We ran HSE06 on LaLu3Co4Si4 in I4mm and found that its volume per atom is 17.5 Å3/atom. We ran r2SCAN on Fe<sub>4</sub>SbAs in #74 and found that its net magnetic moment μ is 1.81 μ_B/atom. We ran rVV10 on WPt<sub>3</sub>Cu<sub>2</sub> in #123 and found that its volume per atom is 14.9 Å3/atom. When Mn<sub>2</sub>AlGe in #107 is calculated with PBEsol, the elastic tensor component C<sub>13</sub> is 106.7 GPa, the elastic tensor component C<sub>33</sub> is 317.8 GPa, the elastic tensor component C<sub>44</sub> is 78.29 GPa, the Hill-averaged Poisson ratio is 0.257, the polycrystalline longitudinal elastic wave velocity v<sub>l</sub> is 6.724 km/s and the transverse wave speed c<sub>T</sub> in a polycrystalline solid is 3.844 km/s. We ran PBEsol on Pb<sub>4</sub>SSe<sub>2</sub>Te in #65 and found that its B<sub>0</sub> is 52 GPa. We ran r2SCAN on Mg<sub>3</sub>HgO<sub>4</sub> in #65 and found that its mass density is 6.525 g/cm³, its avg. NN distance r<sub>NN</sub> is 2.138 angstrom, its a is 6.297 angstrom, its lattice parameter b is 8.806 angstrom, its c-axis length is 3.098 angstrom and its mean Hg-site bond distance (CN = 6) is 2.347 angstrom. We ran PBEsol on Ba<sub>3</sub>CaSe<sub>4</sub> in #123 and found that its B<sub>0</sub> is 42 GPa. We ran HSE06 on alpha-AgGaO2 in R-3m (-1% uniaxial strain along [0001]) and found that its calculated band-gap energy is 2.10 eV. In experiments on unstrained AgGaO2 (α, delafossite, R-3m), the band gap is 2.38 eV. We ran HSE06 on TiTaNb<sub>2</sub>N<sub>4</sub> in #99 (remark: doubtful: it includes the strain energy of another functional's geometry) and found that its formation enthalpy is -1.22 eV atom⁻¹. We ran PET-OMat-S (machine-learned potential) on GaNbO4 in F-43m and found that its volume per atom is 25.9 Å3/atom. Experimentally, GaNbO4 (C2) has a volume of 12.59 Å³/atom (diffraction). When Pd<sub>2</sub>Cu<sub>3</sub>In<sub>3</sub> in #189 is calculated with HSE06 (remark: without LO-TO splitting), the ω<sub>max</sub>(Γ) is 194 1/cm. We ran r2SCAN on CaGaInS<sub>4</sub> in #125 and found that its volume per atom is 23.3 Å3/atom.